Calculations on cubic VO (based on the r²SCAN + U crystal structure) with TASK yield a calculated least direct gap of 1.84 eV. Calculations on CdCl2-type NiI2 (space group R-3m) with BLYP (remark: it relaxed far from the starting structure) yield a calculated least direct gap of 1.17 eV. As measured, NiI2 (P-3m1) has a band gap of 1.65 eV (film, 1 layer, 5 K, scanning tunnelling spectroscopy). With HSE06, we obtain for MgGa2S4 (space group No. 15) a calculated least direct gap of 3.21 eV. With G₀W₀@r2SCAN, we obtain for In(OH)3 (space group No. 148) (using the r²SCAN-relaxed structure) a calculated least direct gap of 5.77 eV. Measurements on In(OH)3 (cubic, Im-3) find a band gap of 4.99 eV (powder, UV-vis diffuse reflectance). With DD-r2SCANH, we obtain for Ag5IO6 (space group No. 167) (using the r²SCAN-relaxed structure) a calculated least direct gap of 1.44 eV. Experimentally, it has a band gap of 1.4 eV (optical). Calculations on SrCd2Sb2 (space group No. 164) with r2SCAN-L yield a calculated least direct gap of 0.35 eV. Calculations on rhombohedral Bi2Te3 (space group No. 166) with PBE0 yield a calculated least direct gap of 1.71 eV. Experiment gives it a smallest direct gap of 0.18 eV. Calculations on NdN (space group No. 225) with HSE06+D3 (remark: 4f levels left out) yield a calculated least direct gap of 0.57 eV. Calculations on anatase TiO2 (space group No. 141) with SCAN yield a calculated least direct gap of 2.87 eV. Experiment gives it a smallest direct gap of 3.98 eV (anatase, experiment quoted from earlier work). With LDA, we obtain for SrB4O7 (space group No. 31) a calculated least direct gap of 7.66 eV. Calculations on cubic BaF2 with HSE06+D3 yield a calculated least direct gap of 8.99 eV. When BaF2 (Fm-3m) is measured, the smallest direct gap is 11.0 eV (far-UV reflectance). Calculations on RbBiGeS4 (space group No. 14) (geometry optimized at the r²SCAN+rVV10 level) with r2SCAN0 yield a calculated least direct gap of 3.58 eV. Calculations on thortveitite-type Mn2P2O7 (space group C2/m) with PBEsol yield a calculated least direct gap of 2.39 eV. With HSE06+D3, we obtain for Zn2In2S5 (space group No. 160) a calculated least direct gap of 1.09 eV. In experiments on it, the band gap is 2.5 eV (IIIa, 300 K, direct, E perpendicular to c, reflection). Calculations on LaVO4 (space group No. 14) with HSEsol yield a calculated least direct gap of 5.40 eV. Calculations on rock-salt RbI with PBE0 yield a calculated least direct gap of 5.49 eV. Measurements on it find a band gap of 6.0 eV (rocksalt, 80 K, direct, Γ15(3/2)-Γ1 interband threshold, optical absorption). Calculations on BaCuTeF (space group P4/nmm) with r2SCAN-L yield a calculated least direct gap of 1.17 eV. Measurements on it find a band gap of 2.3 eV. Calculations on BaLa2In2S7 (space group No. 55) (using the r²SCAN-relaxed structure) with CAM-B3LYP yield a calculated least direct gap of 4.88 eV. Calculations on Na3VB6O13 (space group No. 19) (using the r²SCAN-relaxed structure) with B3LYP (remark: it relaxed far from the starting structure) yield a calculated least direct gap of 5.42 eV. With LDA, we obtain for melilite-type Ca2ZnSi2O7 a calculated least direct gap of 4.36 eV. With LC-ωPBE, we obtain for Bi4GeTe7 (space group No. 164) (geometry optimized at the r²SCAN+rVV10 level) a calculated least direct gap of 4.53 eV. Experiment gives it a band gap of 0.21 eV (powder, temperature dependence of resistivity in the intrinsic region). With PBEsol-1/2, we obtain for zinc-blende HgSe (space group F-43m) (on the r2SCAN+rVV10 structure) a calculated least direct gap of 0.63 eV. As measured, it has a band gap of 0.0 eV (zero-gap material). Calculations on pyrite-type MnSe2 with PBE0 yield a calculated least direct gap of 2.68 eV. Calculations on Ba2CuTeO6 (space group No. 12) (using the r²SCAN-relaxed structure) with HSE06 yield a calculated least direct gap of 3.54 eV.